Formula  Space group  System  Method  Remark  Result  experimental value
silver niobate  #26  -  hybrid DFT (HSE06)  -  computed minimum direct band gap 3.41 eV  AgNbO3 (Pbcm): band gap = 2.8 eV (polycrystal, UV-vis absorption)
GeSbAsO6  P312  -  a calculation of effective masses (r2SCAN on HSE06's structure, without spin-orbit coupling)  -  effective hole mass m_h* along the direction of smallest mass 0.39 mₑ; largest principal effective mass of holes 0.64 mₑ; VB1–VB2 splitting at the VBM 2.37 eV; minimum interband spacing to the next-higher band over near-edge electron states 0.74 eV; smallest energy separation to the next band among states near the valence band maximum 2.19 eV  -
NaGe2H2(OH)  #164  -  hybrid DFT (HSE06)  -  computed minimum direct band gap 1.93 eV  -
Cd2ZrCl5  #87  -  r2SCAN+D4  -  density 3.47 g cm⁻³; energy relative to the most stable decomposition products 174 meV per atom; density of states at the Fermi energy 0.07 per eV per atom  -
ZrCoBi  F-43m  -  r2SCAN+rVV10  -  average electron effective mass 1.37 mₑ  -
NbPb4Se2  #156  -  r2SCAN+rVV10  -  formation energy -0.47 eV/atom  -
LiLuZnF6  #149  -  DFT (r2SCAN)  without LO-TO splitting  highest Γ-point phonon frequency 524 1/cm  -
LiAu2  #227  -  DFT (r2SCAN)  -  formation energy -0.33 eV/atom  -
titanium disulfide  #160  NSP calculation  DFT (r2SCAN)  -  density 3.05 g cm⁻³; atomization energy per atom 4.85 eV/atom  TiS2 (CdI2 type, P-3m1): density = 3.242 g/cm³ (single crystal, measured density); TiS2 (P-3m1): cohesive energy = 4.94 eV per atom (heats of formation)
NaCaAs  F-43m  -  DD-r2SCANH with spin-orbit coupling  -  computed band gap 2.88 eV  -
α-NaFeO2-type SrHfN2  R-3m  -  a calculation of effective masses (r2SCAN on HSE06's structure, without spin-orbit coupling)  -  effective hole mass m_h* along the direction of smallest mass 0.42 mₑ; largest principal effective mass of holes 1.09 mₑ; VB1–VB2 splitting at the VBM 0.00 eV; minimum interband spacing to the next-higher band over near-edge electron states 4.60 eV; smallest energy separation to the next band among states near the valence band maximum 0.00 eV  -
Tl2AcAgTe3  #160  -  r2SCAN+rVV10  -  density 7.54 g cm⁻³; energy relative to the most stable decomposition products 32 meV per atom; atomization energy per atom 3.59 eV/atom  -